Calculated properties

PBEsol run on Ge₃P₄ in P6₃/m finished: V/N = 23 Å^3/atom
PBEsol run on Mo₄Nb₃Ta in Pmmm, -0.8% uniaxial strain parallel to [010] finished: V/N = 16 Å^3/atom
r²SCAN run on PdSrO₃ in P6₃22 finished: V/N = 15 Å^3/atom
r²SCAN run on Ag₂Au₄YLa₅ in I4mm finished: V/N = 27 Å^3/atom
r2SCAN+D3(BJ) run on Hg₄At₃Br₅ in Cm finished: V/N = 36 Å^3/atom
N12-SX run on YIn₃Sb₂Te₆ in Cm finished: V/N = 35 Å^3/atom
LDA run on LaAgSi in I41md, +2.4% biaxial strain in the (001) plane finished: V/N = 23 Å^3/atom
vdW-DF-C09 run on Al₅NAs₂PSb in Cm finished: V/N = 21 Å^3/atom
rMS-RPBEl run on Be₂PN₃ in Cmc2₁ finished: V/N = 8 Å^3/atom
PBEsol+D3 run on PbRbSbCl₆ in P312, pressure: 1 GPa finished: V/N = 31 Å^3/atom
PET-OMat-S (machine-learned potential) run on NiSiO₃ in R3c finished: V/N = 9 Å^3/atom
r²SCAN run on Co2PtGa3 in P4/mmm finished: V/N = 13 Å^3/atom
r²SCAN run on B2 FeCo, -3% (111) biaxial strain finished: V/N = 11 Å^3/atom [experiment: unstrained FeCo (Pm-3m): volume = 11.66 Å³/atom (diffraction)]
HSE06 run on Mo₂W₃C₅ in P-6m2 finished: V/N = 10 Å^3/atom
PET-OMAD-S+D3(BJ) (machine-learned potential) run on Ga₃Tl₂P₃S₃ in Pm finished: V/N = 22 Å^3/atom
MS2 run on AlGaTe2 in P4/mmm finished: V/N = 24 Å^3/atom
SevenNet-l3i5 (machine-learned potential) run on Ti₂SiC in P4/mmm, -1% uniaxial strain parallel to [100] finished: V/N = 14 Å^3/atom
MEAM (force field) run on B19 PtV in Pmma, +1.5% uniaxial strain parallel to [001] finished: V/N = 14 Å^3/atom [experiment: unstrained PtV (P4/mmm): volume = 14.08 Å³/atom (diffraction)]
WC run on Hg₂MgS₃ in Cm finished: V/N = 25 Å^3/atom
HSE06 run on Zr5TiSi4 in P4/m finished: V/N = 18 Å^3/atom
MACE-MPA-0 (machine-learned potential) run on AuCu₂La₄Ge in Pmm2 finished: V/N = 27 Å^3/atom
r2SCAN+D3(BJ) run on BiSI in C2/m finished: V/N = 32 Å^3/atom [experiment: BiSI (Pnma): volume = 29.62 Å³/atom (diffraction)]
SOGGA run on Sc2FeRuIn2 in Amm2, +1.2% uniaxial strain along [100] finished: V/N = 17 Å^3/atom
HSE06 run on GeSi7 in Cm finished: V/N = 20 Å^3/atom